Task: estimate the PBEsol result for hexagonal TiO$_2$ (space group #180).
Answer: lattice constant a 5.713 Å and lattice constant c 6.275 Å

Task: estimate the rev-vdW-DF2 result for trigonal Sn$_6$C$_5$Ge (space group #156).
Answer: lattice constant a 3.647 Å and lattice constant c 18.78 Å

Task: estimate the PBEsol result for CaPbF4 (space group R-3m) (under -1% of biaxial strain in the (0001) plane ({111} on the underlying cubic axes)).
Answer: lattice constant a 3.971 Å and lattice constant c 19.85 Å

Task: estimate the r2SCAN result for Te replacing Sb ($\mathrm{Te_{Sb}}$) (site 1 of 2) in trigonal Ga$_3$As$_2$Sb (space group #156) (1/6 substitution).
Answer: lattice constant a 4.134 Å, lattice constant c 20.25 Å, mean distance from the doped site to its 4 nearest neighbours 2.705 Å and change in volume per atom 0.858 %

Task: estimate the PBEsol result for Ga replacing Si ($\mathrm{Ga_{Si}}$) (site 6 of 9) in monoclinic GeSi$_3$ (space group #8) (1/18 substitution).
Answer: lattice constant a 20.29 Å, lattice constant b 3.880 Å, lattice constant c 6.697 Å, mean distance from the doped site to its 4 nearest neighbours 2.396 Å and change in volume per atom 0.493 %

Task: estimate the PBE+D3(BJ) result for rhombohedral ScSbSeTe$_2$ (space group #160).
Answer: lattice constant a 4.056 Å and lattice constant c 29.21 Å

Q: What does rev-vdW-DF2 give for trigonal Mo$_3$WSe$_3$Te$_5$ (space group #156)?
A: The lattice constant a is 3.446 Å and the lattice constant c is 27.38 Å.

Task: estimate the r2SCAN result for monoclinic SnSiGe$_2$ (space group #6).
Answer: lattice constant a 7.154 Å, lattice constant b 4.129 Å and lattice constant c 10.12 Å

Task: estimate the PBEsol result for Bi replacing Pb ($\mathrm{Bi_{Pb}}$) in rhombohedral CdPbSe$_2$ (space group #166) (1/7 substitution).
Answer: lattice constant a 4.152 Å, lattice constant c 20.27 Å, mean distance from the doped site to its 6 nearest neighbours 2.964 Å and change in volume per atom -0.120 %

In the lab, V2CuO6 (P-1) shows a = 3.543 Å (diffraction, on the paper's own axes).
Task: estimate the PBEsol result for triclinic V$_2$CuO$_6$ (space group #2).
Answer: lattice constant a 3.587 Å, lattice constant b 4.967 Å, lattice constant c 6.729 Å, density 3.811 g/cm³, mean distance to the nearest neighbour 1.731 Å and shortest distance between two atoms 1.656 Å

Task: estimate the PBEsol result for Si replacing Co ($\mathrm{Si_{Co}}$) in orthorhombic NiCoLi$_2$O$_4$ (space group #74) (1/4 substitution).
Answer: lattice constant a 5.638 Å, lattice constant b 5.582 Å, lattice constant c 8.221 Å, mean distance from the doped site to its 6 nearest neighbours 1.810 Å and change in volume per atom 0.032 %

Task: estimate the PBE+D3(BJ) result for As replacing Te ($\mathrm{As_{Te}}$) in trigonal Sn$_2$SSe$_2$Te (space group #156) (-1% biaxial strain in the (0001) plane (indexed on the ordered cell), 1 in 4).
Answer: lattice constant a 3.816 Å, lattice constant c 12.09 Å, mean distance from the doped site to its 3 nearest neighbours 2.718 Å and change in volume per atom -0.627 %

Task: estimate the PBEsol result for Ni replacing Zn ($\mathrm{Ni_{Zn}}$) (site 2 of 2) in orthorhombic Zn$_3$Mg$_2$O$_5$ (space group #44) (1/9 substitution).
Answer: lattice constant a 3.221 Å, lattice constant b 16.07 Å, lattice constant c 4.568 Å, mean distance from the doped site to its 4 nearest neighbours 1.966 Å and change in volume per atom -0.296 %

Q: What does PBEsol give for Ga substituting for Al in InAlSb2 (space group P-4m2) (under -2.25% of biaxial strain in the (001) plane, 1 in 8)?
A: The lattice constant a is 4.372 Å, the lattice constant c is 6.493 Å, the mean distance from the doped site to its 4 nearest neighbours is 2.649 Å and the change in volume per atom is -0.073 %.

Task: estimate the PBEsol result for In replacing Si ($\mathrm{In_{Si}}$) in orthorhombic GeSiO$_4$ (space group #65) (1/4 substitution).
Answer: lattice constant a 6.301 Å, lattice constant b 6.219 Å, lattice constant c 2.864 Å, mean distance from the doped site to its 6 nearest neighbours 2.068 Å and change in volume per atom 7.470 %

Task: estimate the PBEsol result for WMoGe2Si2 (space group P4mm).
Answer: lattice constant a 3.251 Å and lattice constant c 8.006 Å

Task: estimate the PBEsol result for MgZnO2 (space group Cmmm).
Answer: lattice constant a 7.741 Å, lattice constant b 7.802 Å, lattice constant c 3.274 Å, density 4.088 g/cm³, mean distance to the nearest neighbour 1.947 Å and mean distance from Mg to its 4 nearest neighbours 1.972 Å

Q: What does PBEsol give for tetragonal In$_2$CuO$_4$ (space group #141)?
A: The lattice constant a is 6.301 Å and the lattice constant c is 8.916 Å.

Task: estimate the PBEsol result for willemite-II Si$_3$N$_4$ (space group #220).
Answer: lattice constant a 6.455 Å

Task: estimate the PBEsol result for CoCuSn (space group P63/mmc).
Answer: lattice constant a 4.239 Å, lattice constant c 5.343 Å, density 9.633 g/cm³, mean distance to the nearest neighbour 2.522 Å and shortest distance between two atoms 2.447 Å

Task: estimate the r2SCAN result for hexagonal Au$_2$La (space group #191).
Answer: lattice constant a 4.759 Å, lattice constant c 3.706 Å, density 12.17 g/cm³, mean distance to the nearest neighbour 2.936 Å and shortest distance between two atoms 2.747 Å

Q: What does PBEsol give for Te replacing Sb ($\mathrm{Te_{Sb}}$) in orthorhombic In$_3$PAsSb (space group #44) (1/5 substitution)?
A: The lattice constant a is 4.357 Å, the lattice constant b is 4.366 Å, the lattice constant c is 18.66 Å, the mean distance from the doped site to its 4 nearest neighbours is 2.882 Å and the change in volume per atom is 0.888 %.

Q: What does r2SCAN give for tetragonal Rh$_2$CuSe$_4$ (space group #141)?
A: The lattice constant a is 7.282 Å and the lattice constant c is 10.31 Å.

Task: estimate the PBE result for Pb substituting for Bi (site 2 of 2) in Bi2VAsO8 (space group C2) (1 in 4).
Answer: lattice constant a 7.301 Å, lattice constant b 11.86 Å, lattice constant c 5.159 Å, mean distance from the doped site to its 8 nearest neighbours 2.503 Å and change in volume per atom 0.350 %

Task: estimate the LDA result for trigonal NiCo$_2$Si$_6$ (space group #164).
Answer: lattice constant a 3.739 Å and lattice constant c 9.220 Å

Q: What does PBE+D3(BJ) give for Cl replacing Se ($\mathrm{Cl_{Se}}$) (site 1 of 3) in trigonal Bi$_2$TeSe (space group #156) (1/9 substitution)?
A: The lattice constant a is 4.357 Å, the lattice constant c is 22.93 Å, the mean distance from the doped site to its 3 nearest neighbours is 3.002 Å and the change in volume per atom is 0.820 %.

Q: What does PBEsol give for CuPt-ordered Ga$_2$AsSb (space group #160)?
A: The lattice constant a is 4.169 Å and the lattice constant c is 20.45 Å.

Task: estimate the r2SCAN result for O substituting for C (next to 6 Ta) in Ta3Hf2C5 (space group I4/mmm) (10% O).
Answer: lattice constant a 3.202 Å, lattice constant c 22.67 Å, mean distance from the doped site to its 6 nearest neighbours 2.298 Å and change in volume per atom 0.047 %

Q: What does r2SCAN give for In replacing Al ($\mathrm{In_{Al}}$) (site 1 of 3) in monoclinic Al$_5$B$_2$P$_7$ (space group #8) (1/10 substitution)?
A: The lattice constant a is 6.472 Å, the lattice constant b is 25.77 Å, the lattice constant c is 3.664 Å, the mean distance from the doped site to its 4 nearest neighbours is 2.491 Å and the change in volume per atom is 1.555 %.

Task: estimate the PBE result for In replacing Li ($\mathrm{In_{Li}}$) in hexagonal SnPt$_2$Li (space group #194) (1/8 substitution).
Answer: lattice constant a 4.497 Å, lattice constant c 8.368 Å, mean distance from the doped site to its 14 nearest neighbours 3.133 Å and change in volume per atom 1.412 %

Q: What does r2SCAN give for N replacing O ($\mathrm{N_{O}}$) in antiperovskite Li$_3$OCl (1/8 substitution)?
A: The lattice constant a is 3.862 Å, the mean distance from the doped site to its 6 nearest neighbours is 1.986 Å and the change in volume per atom is 1.832 %.

Q: What does PBEsol give for Si replacing As ($\mathrm{Si_{As}}$) in rhombohedral BiLi$_2$AsO$_6$ (space group #146) (1/4 substitution)?
A: The lattice constant a is 5.170 Å, the lattice constant c is 14.13 Å, the mean distance from the doped site to its 6 nearest neighbours is 1.800 Å and the change in volume per atom is -0.884 %.